DFT results

Compound & Symmetry & System & Theory & Remark & Result & observed \\
\hline
Si2CGe & P3m1 & -3.6% uniaxial strain along [0001], other dimensions held & PET-OMat-S (machine-learned potential) & - & strain energy 17.98 meV atom⁻¹; axial stress under uniaxial loading (tensile positive) -10.72 GPa & - \\
face-centered cubic Ru & - & - & r2SCAN & - & volume per atom 14 Å³/atom & Ru (P63/mmc): volume = 13.57 Å³/atom (diffraction) \\
PdCuSnBi & P3m1 & on the lattice of AuCuSnBi & PBEsol & doubtful & average electron speed at the Fermi level 8.828 10⁵ m/s & - \\
monoclinic Ga$_{3}$In$_{2}$P$_{5}$ & No. 5 & - & PBEsol & - & directional harmonic mean hole mass ⟨1/m$_{h}$*⟩⁻¹ 0.154 m_e & - \\
trigonal SnVS$_{2}$Se$_{2}$ & No. 156 & (0001) plane strained biaxially by +1.6% & r2SCAN+rVV10 & - & net spin moment 0.2 μB/atom & - \\
trigonal SnLi$_{2}$F$_{6}$ & No. 162 & uniaxially strained by +0.5% along [11$\bar{2}$0] & r2SCAN & without LO-TO splitting & highest phonon wavenumber at q = 0 (without LO–TO splitting) 572 cm^-1 & - \\
trigonal Hg$_{2}$Cd$_{4}$STe$_{5}$ & No. 156 & uniaxially strained by -2% along [0001] & RPBE & doubtful: so small a gap may close between the k-points & computed E$_{gap}$ 0.1 eV & - \\
matlockite-type CaFI & P4/nmm & - & GW (G0W0 from PBE) & - & computed E$_{gap}$ 6.5 eV & - \\
orthorhombic SnHfGe$_{2}$O$_{8}$ & No. 35 & (001) plane strained biaxially by +1.5% & MACE-MPA-0+D3(BJ) (machine-learned potential) & - & volume per atom 11 Å³/atom & - \\
orthorhombic SnPbSSe & No. 25 & shear strain of +1.5% between the [010] and [100] directions & PBEsol & - & strain energy 0.292 meV atom⁻¹; shear stress 0.247 GPa & - \\
cubic MgLi$_{2}$ & No. 227 & - & WC & - & DOS within ~0.2 eV of E$_{F}$ 0.520 states/eV per atom & - \\
monoclinic NaOH & - & - & PBE0@PBE & - & computed E$_{gap}$ 5.6 eV & - \\
monoclinic SnZnO$_{3}$ & No. 12 & - & HSE06@PBE & - & computed E$_{gap}$ 2.6 eV & SnZnO3 (R-3): optical gap = 3.7 eV (at an unstated temperature, by optical absorption) \\
trigonal ScGdO$_{3}$ & No. 156 & - & SevenNet-0 (machine-learned potential) & - & elastic stiffness constant C$_{11}$ 204.8 GPa; elastic stiffness constant C$_{12}$ 156.4 GPa; elastic stiffness constant C$_{13}$ 79.11 GPa; elastic stiffness constant C$_{33}$ 134.5 GPa; elastic stiffness constant C$_{44}$ 56.35 GPa & - \\
tetragonal WV & No. 141 & (001) plane strained biaxially by -4.5% & PBEsol & - & out-of-plane strain ε$_{⊥}$ for the (001) orientation 4.617 % & - \\
orthorhombic NbTaP$_{2}$ & No. 44 & ordered, space group Imm2, 17% unlike pairs & rev-vdW-DF2 & - & computed E$_{gap}$ 0.0 eV & - \\
orthorhombic Ti$_{2}$VHfO$_{8}$ & No. 65 & uniaxially strained by +0.8% along [100] & PBEsol & - & maximum distance from O to its first-shell neighbors 2.065 Å; strain averaged over the two transverse directions -0.117 % & - \\
Li2MgGeO4 & C2/m & - & PBEsol & - & D$_{calc}$ 4.120 g/cm^3; mean nearest-neighbour (NN) spacing 1.963 Å; length of lattice vector a 9.770 Å; b-axis length 2.906 Å; lattice constant c 5.059 Å; β (conventional cell) 101.2 ° & - \\
rhombohedral Co$_{3}$PtSiS$_{2}$ & No. 166 & - & RPBE & doubtful: it includes the strain energy of another functional's geometry & formation energy per atom 0.1 eV/atom & - \\
trigonal ScYF$_{6}$ & No. 164 & - & PBE & - & volume per atom 14 Å³/atom & - \\
tetragonal HfTaSr$_{2}$O$_{6}$ & No. 123 & at a pressure of 5 GPa & r2SCAN & - & DOS within ~0.2 eV of E$_{F}$ 0.228 states/eV per atom & - \\
hexagonal CrTa$_{2}$N$_{3}$ & No. 187 & at a pressure of 4 GPa & PET-OMAD-S (machine-learned potential) & - & volume per atom 10 Å³/atom & - \\
trigonal Se & No. 154 & - & r2SCAN+D3(BJ) & - & volume per atom 27 Å³/atom & volume = 27.10 Å³/atom (diffraction) \\
rhombohedral GaScN$_{2}$ & No. 166 & (0001) plane strained biaxially by +1% & PBE & - & strain energy 3.001 meV atom⁻¹; average of the two in-plane principal stresses (tension taken as positive) 4.621 GPa & - \\